Calculated properties

Compound & Symmetry & System & Theory & Volume [Å³/atom] & expt. \\
\hline
tetragonal MnRhGa2 & P4/mmm, #123 & - & r²SCAN & 13.8 & - \\
monoclinic Sr2YSnN3 & P21/m, #11 & - & r²SCAN & 18.7 & - \\
cubic Tl2V2O7 & Fd-3m, #227 & - & r2SCAN+rVV10 & 11.7 & - \\
Cu3VO6 & C2/c & - & r²SCAN & 12.3 & - \\
rhombohedral YMgFe2 & R3m, #160 & - & r²SCAN & 19.3 & - \\
orthorhombic NdCuO3 & Pnma, #62 & - & r2SCAN+U & 12.3 & - \\
ZnSn2Sb2 & I41/amd & - & r2SCAN+rVV10 & 31.9 & - \\
hexagonal ScTi3O6 & P-62m, #189 & - & r2SCAN+U & 11.1 & - \\
ZnGaSnSb3 & C2221 & - & r2SCAN+rVV10 & 30.2 & - \\
tetragonal MgInAlSiAs4 & I-4, #82 & - & HSE & 24.4 & - \\
rhombohedral Ba2As & R-3m, #166 & - & r²SCAN & 51.9 & Ba2As (I4/mmm): volume = 38.07 Å³/atom (diffraction) \\
W3S7 & Pmmn & - & r2SCAN+rVV10 & 21.4 & - \\
FeRhO2(SO4) & P21/m & - & r2SCAN+U+rVV10 & 10.7 & - \\
Ga3ZrO6 & Pnnm & - & r²SCAN & 12.1 & - \\
Sc2MoN4 & Imma & - & r²SCAN & 12.3 & - \\
rhombohedral HfV2Co & R3m, #160 & - & r²SCAN & 14.7 & - \\
TiGeMoS4 & P3 & - & r2SCAN+rVV10 & 18.7 & - \\
orthorhombic ScAlTiO5 & Pnma, #62 & - & r²SCAN & 11.3 & - \\
InTa2N2 & Amm2 & - & r²SCAN & 13.7 & - \\
trigonal TaFeAl2 & P3m1, #156 & - & r²SCAN & 14.6 & - \\
monoclinic Zn2OS & P21, #4 & no spin & r2SCAN+rVV10 & 15.6 & - \\
monoclinic LiScMg2Cr4Si4 & Pm, #6 & - & r²SCAN & 16.9 & - \\
Sr2Be2Si15 & R3 & - & r²SCAN & 21.0 & - \\
hexagonal Y2ZnAs2Se & P63mc, #186 & - & r2SCAN+rVV10 & 24.0 & - \\